According to SevenNet-l3i5 (machine-learned potential), Mg2Pd5Ag2Au3 [C2/m] has a volume of 16.7 Å³/atom.
According to DFT (PBEsol), the (110) surface of Ca2LaCu [P4mm] (5.1 Å film) has a density of states within about 0.2 eV of the Fermi level of 0.991 states/eV per atom.
According to DFT (PBEsol), a neutral Co vacancy defect (next to 5 Co and 7 Ni) in CoNi [Pmmn] (supercell size: 24 atoms) has a density of states within about 0.4 eV of the Fermi level of 1.099 states/eV per atom, a spin polarisation near the Fermi level of -66.66 %, a net spin moment of the cell of 26.43 μB and a largest spin moment on one atom of 1.760 μB.
At the r2SCANh level, Ga2AlN3 [Pm] shows a calculated widest gap near the Fermi level of 3.607 eV and a calculated gap between filled and empty levels of 3.607 eV. As measured, Ga2AlN3 (alloy, P63mc) has a band gap of 4.09 eV (film, photoluminescence peak).
At the HSE06 hybrid DFT level, a (11-20)-oriented surface of ordered AlAs0.5Sb0.5 [P3m1] (film thickness 6.3 Å) shows a calculated smallest direct gap of 1.307 eV.
According to r2SCAN meta-GGA, an ultrathin sheet of TiMo4S8Se2 [Cm] (1-layer) (remark: doubtful: it includes the strain energy of another functional's geometry) has a formation energy of -0.98 eV/atom.
According to DFT (PBEsol), Sn replacing As (next to 4 Al) in ordered Ga0.25Al0.75As0.5Sb0.5 [R3m] (1 out of 8) has a calculated gap between filled and empty levels of 0.000 eV.
At the r2SCAN meta-GGA level, RbMoCl6 [R-3m] shows a magnetic moment of 0.12 μB/atom.
According to r2SCAN meta-GGA, a (10-10)-oriented surface of YScN2 [R-3m] (film thickness 3.8 Å) has a surface energy of 2.00 J/m2.
At the DFT-LDA level, Ni replacing Ti in ordered Zr0.5Ti0.5Te2 [P2/m] (1 out of 4) shows a density of states within about 0.4 eV of the Fermi level of 0.540 states/eV per atom.
According to r2SCAN meta-GGA, Mg2Ag2Ga2Se5I [Cc] (two widely spaced dopants) has a shortest distance between the two I atoms of 7.229 Å.
According to DFT (PBEsol), a (110)-oriented surface of Ba2TbSbO6 [Fm-3m] (film thickness 6.0 Å) has a largest spin moment on one atom of 5.699 μB.
According to HSE06 hybrid DFT, a (101)-oriented surface of Ta4FeRh [P4/mcc] (film thickness 3.9 Å) has a density of states within about 0.2 eV of the Fermi level of 0.568 states/eV per atom.
At the r2SCAN meta-GGA level, a (100)-oriented surface of V6Mo [C2/m] (film thickness 13.3 Å) shows a density of states within about 0.2 eV of the Fermi level of 1.371 states/eV per atom.
According to OFR2, Ti2Ni [Fd-3m] has a density of states within about 0.4 eV of the Fermi level of 1.329 states/eV per atom.
According to DFT (PBEsol), a (101)-oriented surface of hafnium diantimonide [I4/mcm] (film thickness 9.0 Å) has a work function of 4.75 eV.